DFT results

At the DFT-PBEsol level, rhombohedral Zn3Hg4Se2Te5 (space group R3m, No. 160) ((11-20) plane strained biaxially by +0.8%) shows a V/N of 30 Å³ per atom.

According to DFT-r2SCAN, monoclinic HgZnO2 (space group C2/c, No. 15) (-4.5% biaxial (001) strain at constant perpendicular cell length) has an average nearest-neighbor distance ⟨dNN⟩ of 1.987 Å, a minimum first-shell distance around Hg of 1.971 Å and a maximum first-shell Hg–neighbour separation r_max of 1.971 Å.

At the DFT-PBEsol level, Cs2RbInF6 (space group Fm-3m) shows a frequency of the lowest Γ-point optical mode (negative values denote imaginary frequencies) of -62.89 cm-1, a mean high-frequency relative permittivity of 2.292, an orientationally averaged refractive index in the long-wavelength limit of 1.514 and a ne − no of 0.000.

According to r2SCAN+SOC, LaIn2HgSi (space group I4mm) has a density of states N(E) averaged over approximately EF ± 0.2 eV of 0.431 states/eV per atom.

At the DFT-r2SCAN level, orthorhombic Al3PtRhRu (space group Amm2, No. 38) shows a frequency of the lowest Γ-point optical mode (negative values denote imaginary frequencies) of 112.0 cm-1.

According to r2SCAN+D3(BJ)-ATM, tetragonal GaIn4As4Sb (space group I-4m2, No. 119) has an enthalpy of formation of -0.3 eV atom⁻¹.

According to DFT-PBEsol, Ag2Zn2AlGaSe6 (space group P1) has a V/N of 24 Å³ per atom.

According to DFT (LDA), Ga2TeS (space group P-3m1) (+4.5% shear strain between [1-100] and [0001]) has a computed band gap Eg of 0.6 eV.

According to MS1, orthorhombic Ni4YGe (space group Cmmm, No. 65) has an enthalpy of formation of -0.5 eV atom⁻¹.

According to r2SCAN+D3(BJ)-ATM, hexagonal ScBC (space group P6_3/mmc, No. 194) has a density of states N(E) averaged over approximately EF ± 0.2 eV of 0.120 states/eV per atom, a directionally averaged bare plasma frequency of 4.705 eV, an intraband plasma energy for polarisation parallel to the basal plane of 4.682 eV, an unscreened plasma frequency along c of 4.751 eV, an orientation-averaged ρλ product of 18.33 10⁻¹⁶ Ω m² and a product of resistivity and electron mean free path in the ab plane of 19.23 10⁻¹⁶ Ω m².

According to DFT-HSE06, Cu2GaIn3 (space group P-4m2) has an enthalpy of formation of 0.0 eV atom⁻¹.

At the DFT-HSE06 level, B33 NiTi (space group Cmcm) (-1.5% biaxial strain in the (001) plane) shows a V/N of 13 Å³ per atom. Experiment gives unstrained NiTi (P21/m) a volume of 13.68 Å³/atom (diffraction).